DFT results

SrMg3SiN4 in P4_2/m, #84
functional: r2SCANh
computed E_gap: 3.6 eV
measured: SrMg3SiN4 (tetragonal, UCr4C4-type, I41/a): optical gap = 3.9 eV

KTaO3 (KTO) in Pm-3m, #221
functional: G0W0 with spin-orbit coupling
computed E_gap: 3.8 eV
measured: band gap = 3.5 eV (perovskite)

hafnium titanium tantalum nitride HfTi2TaN4 in P4/mmm, #123
functional: r²SCAN
computed E_gap: 0.0 eV

beryllium zirconium oxide BeZrO3 in R-3c, #167
functional: HSE
computed E_gap: 5.7 eV

ZrS3 (zirconium trisulfide) in P2_1/m, #11
functional: HSE
computed E_gap: 2.0 eV
measured: band gap = 2.0 eV (roughly, at an unstated temperature)

CuAu-ordered GaAs0.5P0.5
functional: G0W0 with spin-orbit coupling
computed E_gap: 2.0 eV
measured: GaAs0.5P0.5 (alloy, F-43m): band gap = 2.05 eV

LaFe6Pd2TlSb24 in Fd-3, #203
functional: GGA-PBEsol
remark: without spin-orbit coupling
computed E_gap: 0.1 eV

NaBO2 (sodium metaborate) in I-42d, #122
functional: HSE
computed E_gap: 8.2 eV

cobalt aluminum germanide CoAl4Ge in I4/mcm, #140
functional: GGA-PBEsol
computed E_gap: 0.0 eV

NaMgBr3 in R-3
functional: HSE
computed E_gap: 5.5 eV

BaAg2GeTe4 in I222
functional: r2SCAN+rVV10
computed E_gap: 0.0 eV

NaYMg2Cd4Te8 in P-3m1
functional: HSE
computed E_gap: 1.9 eV